Simulation summary

formula, space group, case, theory, remark, electron work function [eV], lab value
V3PdCu (110) surface, I4mm, 6.4 Å film, HSEsol, -, 4.71, -
WMnNi2 (100) surface, I4/mmm, 3.5 Å film, DFT (PBEsol), -, 4.63, -
Y2Co3Ge, P63/mmc, "(10-10) surface, 13.4 Å film", HSE06 hybrid DFT, -, 2.85, -
1T-tantalum(IV) sulfide, -, "2D sheet, 5 layers", rev-vdW-DF2, -, 5.29, TaS2 (P-3m1): work function 5.2 eV
Ca4Sb2N, -, "(100) film, about 10 Å thick (on the ordered crystal's own axes)", DFT (PBEsol), -, 3.95, -
YFeB (100) surface, P4/nmm, 12.3 Å film, HSE06 hybrid DFT, doubtful, 3.55, -
Nb2MoZn (110) surface, P4/mmm, 4.6 Å film, r²SCAN+SOC, -, 4.68, -
Mg5Au4Ge (101) surface, P4/mmm, 9.5 Å film, HSE06 hybrid DFT, -, 3.75, -
TiAu9 (010) surface, C2/m, 8.0 Å film, HSEsol, -, 4.97, -
TiRuAgAl (100) surface, I-4m2, 7.5 Å film, HSEsol, -, 4.21, -
Ti2C, -, "(100) film, about 10 Å thick, with Cr for the outermost Ti", HISS, -, 3.96, -
CaMg2Y3 (110) surface, P4/mmm, 7.9 Å film, DFT (PBEsol), -, 3.27, -
MgAu2Bi (110) surface, P4/mmm, 12.1 Å film, r²SCAN+D4, -, 4.19, -
Ba3AuAg3, -, "(100)-oriented film, about 11 Å thick (on the ordered crystal's own axes), with Zn for the outermost Ag", r2SCAN meta-GGA, -, 2.36, -
ZrCoPt2, -, "(100)-oriented film, about 8 Å thick ({110} on the underlying tetragonal axes), with Ir for the outermost Co", r2SCAN meta-GGA, doubtful, 4.37, -
ZrIrGa2 (010) surface, Cmcm, 9.7 Å film, r2SCAN meta-GGA, -, 3.87, -
SrIn5 (10-10) surface, P6/mmm, 9.0 Å film, HSEsol, -, 3.87, -
YbNi2Ge2 (100) surface, I4/mmm, 4.0 Å film, rev-vdW-DF2, -, 4.30, -
Y3CoTe (010) surface, P2_1/m, 9.7 Å film, r2SCAN meta-GGA, -, 3.04, -
Hf3TiIn, Cmcm, "(110) surface, 8.1 Å film", r²SCAN+SOC, -, 3.85, -
BaCoSi2 (100) surface, Pmmn, 9.7 Å film, r²SCAN+rVV10, -, 3.03, -
LaO, -, "(110) film, about 10 Å thick, with Lu for the outermost La", DFT (PBEsol), -, 2.92, -
BaMn2C2 (101) surface, I4/mmm, 10.2 Å film, DFT-LDA, -, 3.44, -
RuPt3 (110) surface, P4/mmm, 7.7 Å film, HSE06 hybrid DFT, -, 5.56, -
CrAl, -, "(110) film, about 11 Å thick, with In for the outermost Al", DFT-LDA, doubtful, 4.36, -
NiCuSn2, P-3m1, "(10-10) surface, 13.9 Å film", r²SCAN+rVV10, -, 4.50, -
Co2GaGe, Fm-3m, "(110) surface, 4.0 Å film", HSE12s, "doubtful: the cells may be in different spin or electronic states, so their differences needn't come from the stated change", 4.34, -
La2BiS (11-20) surface, R-3m, 10.9 Å film, DFT-LDA, -, 3.33, -
LaScPd2 (110) surface, P4/mmm, 4.8 Å film, DFT (PBEsol), -, 2.90, -
MgNbOsGa, F-43m, "(110) surface, 19.9 Å film", HSE06 hybrid DFT, doubtful, 4.23, -
Mg3Ir2RhIn3 (10-10) surface, P-62m, 6.6 Å film, HISS, "doubtful: the k-mesh, or the interpolation on it, may be too coarse", 4.17, -
IrCo (100) surface, Pnma, 9.1 Å film, r²SCAN+rVV10, -, 5.07, -